Computed values

r2SCAN+rVV10 gives the (10-10) facet of Zr5Bi3 [P63/mcm] a surface energy of 1.20 J m⁻².

r²SCAN predicts that LaAgTa2O7 [Imma] has a formation energy of -2.92 eV atom⁻¹.

r²SCAN predicts that the (001) facet of LuCo2B2 [I4/mmm] has an adsorption energy of the undissociated CH4 molecule with the r²SCAN meta-GGA of -0.24 eV.

HSE predicts that Sr2Si3O8 [P-1] has a net magnetic moment μ of 0.00 μB per atom.

r2SCAN+rVV10 predicts that Cd3TeSeS [P3m1] has a mass density of 5.46 g/cc, a decomposition energy ΔE_d (compound minus competing phases) of 35 meV/atom and a cohesive energy E_c of 2.67 eV atom⁻¹.

r2SCAN+rVV10 gives CuPt-ordered InGaAs2 an average volume per atom of 25.3 A^3/atom.

r²SCAN predicts that HfPd2Zn [Fm-3m] has an average volume per atom of 16.0 A^3/atom.

r2SCAN+rVV10 predicts that the (11-2) surface of SrSnAs2 [C2/c] has a surface energy of 0.69 J m⁻².

r²SCAN predicts that the (100) facet of OsIrSiP7 [P21] has an ionisation energy of 5.49 eV.

r2SCAN+rVV10 gives Hg2TaF6 [P-31c] an average volume per atom of 16.1 A^3/atom.

r²SCAN gives KCaAs [P4/nmm] a calculated smallest direct gap of 2.08 eV.

r²SCAN gives PbMg15Te16 [P-4m2] a formation energy of -1.00 eV atom⁻¹.

r²SCAN predicts that Co2RhIr [R3m] has a net magnetic moment μ of 0.00 μB per atom.

r2SCAN+U predicts that LiNi2MnO4 [Cmmm] has an average volume per atom of 9.1 A^3/atom.

r2SCAN+rVV10 gives Hg4ZnTe5 [R3m] a mass density of 7.49 g/cc, a decomposition energy ΔE_d (compound minus competing phases) of 14 meV/atom and a cohesive energy E_c of 1.94 eV atom⁻¹.

r²SCAN gives MoIr5Pt2 [R-3m] a mass density of 20.60 g/cc, a decomposition energy ΔE_d (compound minus competing phases) of 29 meV/atom, a cohesive energy E_c of 6.74 eV atom⁻¹ and a N(E_F) of 0.90 per eV per atom.

r2SCAN+rVV10 gives RbY7Te20 [C2/c] an average surface energy of the equilibrium crystal shape of 0.33 J m⁻² and a flatness of the Wulff construction of 2.6.

r2SCAN+rVV10 gives MgTaNb2 [P4/nmm] a rigidity modulus of 36 GPa and a Young's modulus E of 97 GPa.

r²SCAN gives LiSrCaZnPN4 [P21] a rigidity modulus of 48 GPa and a Young's modulus E of 120 GPa.

the study of doping limits (r2SCAN+rVV10, against HSE06's band edges) predicts that CdSb2 [I4122] has an n-type doping limit below the conduction band minimum of -0.65 eV, a p-type doping limit above the VBM of 0.30 eV and a min(n-type doping limit below CBM, p-type doping limit above VBM) of -0.65 eV.

r²SCAN gives the (110) facet of K3AlO3 [C2/m] a surface energy of 0.50 J m⁻².

r²SCAN gives the (110) facet of ScHfN2 [P4/mmm] a surface energy of 1.56 J m⁻².

r²SCAN gives the (31-2) facet of Y5AlTe4 [C2/m] (remark: on (31−2), with the saddle 0.13 eV below the gas) a DFT-r2SCAN reaction barrier for NH3 dissociation starting from the free molecule and clean surface of 0.00 eV.

r2SCAN+rVV10 predicts that the (001) surface of CaY6ZrCON6 [P4/mmm] has a surface energy of 1.05 J m⁻².

r2SCAN+rVV10 predicts that Cs3SeS4 [P1] has a B_0 of 15 GPa.

r²SCAN predicts that V3Mn4Al [Pmmm] has a largest local moment of 3.00 μ_B, a magnetization of 0.44 T and a magnitude of the spin polarization at the Fermi level of 58 %.

r²SCAN predicts that ZrMo2N4 [Pnnm] has an average volume per atom of 11.4 A^3/atom.

r²SCAN gives neodymium(III) oxide [R-3c] (no spin) an average volume per atom of 16.7 A^3/atom. In experiments on Nd2O3 (P321), the volume is 15.35 Å³/atom (diffraction).

r2SCAN+rVV10 gives Mg10ZnO10(OH)F [R-3m] a formation energy of -2.85 eV atom⁻¹.

r2SCAN+rVV10 gives the (001) facet of HgCd3Zn2Te2Se4 [P-4m2] (remark: may be polar) a surface energy of 1.19 J m⁻².

RPBE gives the (001) facet of Zr5Ir3Au7 [Cm] (remark: on the ZrIrAu side of (001), C next to Au, Ir and Zr, O to Zr) a RPBE activation energy for CO dissociation from the gas phase of 0.85 eV, a RPBE activation energy for CO* dissociation of 2.52 eV, a RPBE transition-state energy for CO dissociation of 0.85 eV and a final-state energy E_FS for CO dissociation (adjacent fragments, RPBE) of 0.54 eV.

r²SCAN gives CeAl2N3 [Cmc21] a rigidity modulus of 73 GPa and a Young's modulus E of 190 GPa.